Computed values

compound	space group	case	functional	remark	result	measured
Mo3VSeTe7	P3m1, #156	Sb-on-Te substitution (Sb_Te) (site 6 of 7), 1 out of 21	r2SCAN+rVV10	-	a 3.512 Å; cell length c 28.06 Å; ⟨d⟩ from the doped site to its 3 NNs 2.778 Å; volume change per atom -0.388 %	-
PtS2	-	sheet	HSE06	-	a 3.520 Å; vertical distance between the top and bottom atoms 2.450 Å	-
AsTe2	P2_1, #4	-	r2SCAN+D3(BJ)	-	a 4.484 Å; cell parameter along the b axis 11.28 Å; cell length c 7.586 Å	-
CuF3	Im-3, #204	Cd-on-Cu substitution (Cd_Cu), 1 out of 8	r2SCAN	-	a 7.403 Å; ⟨d⟩ from the doped site to its 6 NNs 2.144 Å; volume change per atom 4.636 %	-
La6As2P3Se	P-1, #2	Si-on-As substitution (Si_As), 1 out of 6	r2SCAN	-	a 4.326 Å; cell parameter along the b axis 8.671 Å; cell length c 9.679 Å; ⟨d⟩ from the doped site to its 6 NNs 3.067 Å; volume change per atom 0.297 %	-
SnBi4S7	P-3m1	P substituting for S (site 2 of 4), 1 in 21	r2SCAN+rVV10	-	a 4.019 Å; cell length c 22.06 Å; ⟨d⟩ from the doped site to its 3 NNs 2.699 Å; volume change per atom -0.360 %	-
Mg8Ga	I4/mmm	-	r2SCAN	-	a 9.340 Å; cell length c 4.414 Å; mass density 2.279 g/cc; nearest-neighbor distance averaged over all atoms 3.043 Å; mean bond length at the Mg site for 12-fold coordination 3.122 Å	-
SO3	P2_1/c, #14	-	r2SCAN+rVV10	-	a 6.057 Å; cell parameter along the b axis 4.031 Å; cell length c 8.862 Å	a = 6.2, b = 4.06, c = 9.31 Å (X-ray diffraction, on the paper's own axes)
PbSe2	I4/mcm, #140	As-on-Se substitution (As_Se), 1 out of 16	r2SCAN	-	a 6.449 Å; cell length c 7.859 Å; ⟨dNN⟩ at the dopant site 2.387 Å; volume change per atom -0.176 %	-
RbAuS2	P4/mbm	-	HSE06	-	a 7.876 Å; cell length c 3.537 Å; mass density 5.246 g/cc; nearest-neighbor distance averaged over all atoms 2.647 Å; mean bond length at the Rb site for 14-fold coordination 3.642 Å	-
Sr2ZnTeO6	C2/m, #12	-	r2SCAN	-	a 9.710 Å; cell parameter along the b axis 5.612 Å; cell length c 5.671 Å	b = 5.62 Å (room-temperature powder XRD, on the paper's own axes)
YbPdPb	P-62m, #189	Zr-on-Yb substitution (Zr_Yb), 1 out of 9	r2SCAN	-	a 7.844 Å; cell length c 3.773 Å; ⟨d⟩ from the doped site to its 11 NNs 3.102 Å; volume change per atom -1.294 %	-
Al6P5Sb	C2	-	HSE06	-	a 12.48 Å; cell parameter along the b axis 5.582 Å; cell length c 7.907 Å; mass density 2.786 g/cc; nearest-neighbor distance averaged over all atoms 2.392 Å; conventional unit cell angle β 108.4 °	-
EuSeO3Cl	Pnma, #62	-	PBEsol	-	a 7.190 Å; cell parameter along the b axis 7.095 Å; cell length c 8.940 Å	-
Ti2NiAl	I4/mmm, #139	-	r2SCAN	-	a 4.140 Å; cell length c 13.54 Å; mass density 5.191 g/cc; nearest-neighbor distance averaged over all atoms 2.597 Å; shortest interatomic distance 2.515 Å	-
MnFeAl4	P4/mmm, #123	Cu-on-Mn substitution (Cu_Mn), 1 out of 4	PBEsol	-	a 3.009 Å; cell length c 8.480 Å; ⟨d⟩ from the doped site to its 8 NNs 2.535 Å; volume change per atom 0.557 %	-
B1 NdN	-	-	PBEsol	-	a 4.977 Å; mass density 8.526 g/cc; nearest-neighbor distance averaged over all atoms 2.489 Å; shortest interatomic distance 2.489 Å	a = 5.15 Å (NaCl type), density = 7.69 g/cm³
Ir3Co4	R3m	Ru substituting for Co (site 3 of 4), 25% Ru	PBEsol	-	a 2.640 Å; cell length c 43.90 Å; ⟨d⟩ from the doped site to its 12 NNs 2.630 Å; volume change per atom 2.882 %	-
MgAu14Cu	P4/mmm, #123	Ag-on-Au substitution (Ag_Au) (site 4 of 5), 1 out of 28	r2SCAN	-	a 5.760 Å; cell length c 8.257 Å; ⟨d⟩ from the doped site to its 12 NNs 2.862 Å; volume change per atom -0.040 %	-
Sr5Ga2Bi	Fmmm	Al substituting for Ga, 1 in 8	PBEsol	-	a 11.96 Å; cell parameter along the b axis 11.97 Å; cell length c 15.54 Å; ⟨dNN⟩ at the dopant site 2.621 Å; volume change per atom 0.503 %	-
γ′-TaCo3	-	Mo-on-Ta substitution (Mo_Ta), 1 out of 8	r2SCAN	-	a 3.594 Å; ⟨d⟩ from the doped site to its 12 NNs 2.513 Å; volume change per atom -0.512 %	-
Ga6As5Sb	Pm	In substituting for Ga (site 2 of 6), 1 in 24	HSE06	-	a 7.078 Å; cell parameter along the b axis 4.086 Å; cell length c 10.01 Å; ⟨d⟩ from the doped site to its 4 NNs 2.612 Å; volume change per atom 0.911 %	-
Zn4P6N12S	I-43m, #217	Sn-on-P substitution (Sn_P), 1 out of 12	r2SCAN	-	a 8.264 Å; ⟨d⟩ from the doped site to its 4 NNs 1.972 Å; volume change per atom 3.221 %	-
Ga2NAs	R3m, #160	S-on-N substitution (S_N), 1 out of 7	r2SCAN	-	a 3.691 Å; cell length c 17.92 Å; ⟨d⟩ from the doped site to its 4 NNs 2.527 Å; volume change per atom 4.993 %	-
Np2NSb	R-3m, #166	C-on-N substitution (C_N), doped with 14.3% carbon	PBEsol	-	a 3.312 Å; cell length c 24.11 Å; ⟨d⟩ from the doped site to its 6 NNs 2.398 Å; volume change per atom -0.248 %	-
xifengite (Fe5Si3)	-	Li-on-Fe substitution (Li_Fe) (8-fold site), doped with 3.33% lithium	PBEsol	-	a 6.612 Å; cell length c 4.609 Å; ⟨d⟩ from the doped site to its 8 NNs 2.334 Å; volume change per atom -0.256 %	-
Ge3Si	P3m1	N substituting for Si (site 1 of 4), 1 in 12	r2SCAN	-	a 3.926 Å; cell length c 25.79 Å; ⟨d⟩ from the doped site to its 4 NNs 2.081 Å; volume change per atom -2.389 %	-
Nb11W	Immm	-	r2SCAN	-	a 4.643 Å; cell parameter along the b axis 9.301 Å; cell length c 9.898 Å	-
Ta5Ga3	I4/mcm, #140	-	r2SCAN	-	a 10.21 Å; cell length c 5.098 Å; mass density 13.94 g/cc; nearest-neighbor distance averaged over all atoms 2.666 Å; shortest interatomic distance 2.549 Å	a = 10.22, c = 5.112 Å (single crystal, 293 K, single-crystal X-ray diffraction)
Rb2MnSe2	Ibam, #72	Na-on-Rb substitution (Na_Rb), 1 out of 12	HSE06	not the ground state	a 7.317 Å; cell parameter along the b axis 13.73 Å; cell length c 6.683 Å; ⟨d⟩ from the doped site to its 10 NNs 3.612 Å; volume change per atom -1.532 %	-
La2Pd3ZnGe4	C222, #21	-	r2SCAN	-	a 6.128 Å; cell parameter along the b axis 6.148 Å; cell length c 10.36 Å	-
Pt8Ni	I4/mmm	-	r2SCAN	-	a 8.287 Å; cell length c 3.898 Å; mass density 20.09 g/cc; nearest-neighbor distance averaged over all atoms 2.713 Å; shortest interatomic distance 2.698 Å	-